Computed values

Calculations on Ru$_2$Cu$_2$Zn$_3$Cd (Fmmm) (biaxial ε$_∥$ = +2%, (001) plane) with PBEsol yield an atomic volume of 14 Å³ per atom.
Calculations on Mn2C (I4/mcm) with PBEsol yield a mean density of states in a window of roughly ±0.2 eV centred on E$_F$ of 0.988 states/eV per atom, a spin polarisation of the electronic states near the Fermi level of -8.23 % and a maximum local spin moment of 0.286 μB.
With MEAM (force field), we obtain for AlN (P4$_2$/mnm) (at p = 6 GPa) (remark: doubtful: it relaxed to a cell whose proportions differ from the given one's by over 8%) an atomic volume of 10 Å³ per atom. Experiment gives AlN (P63mc) at ambient pressure a volume of 10.43 Å³/atom (diffraction).
With r2SCAN+rVV10, we obtain for ZnGe$_2$ (Fm-3m) a Drude ħω_p (rms average over x, y and z) of 9.136 eV and a ρ × λ (directional average) of 8.617 10⁻¹⁶ Ω m².
Calculations on Hg4SSe3 (P3m1) with PET-OMAD-S (machine-learned potential) (remark: without LO-TO splitting) yield a maximum zone-center phonon frequency (no LO-TO splitting) of 246 cm⁻¹.
Calculations on CrSn$_2$ (P6$_2$22) with TASK (remark: not the ground state) yield a mean density of states in a window of roughly ±0.2 eV centred on E$_F$ of 0.474 states/eV per atom, a spin polarisation of the electronic states near the Fermi level of 16.08 % and a maximum local spin moment of 4.177 μB.
With PBEsol, we obtain for MgAuZn (Imma) an atomic volume of 17 Å³ per atom.
With r2SCAN+rVV10, we obtain for V$_4$AlMo$_3$ (Fmmm) an atomic volume of 14 Å³ per atom.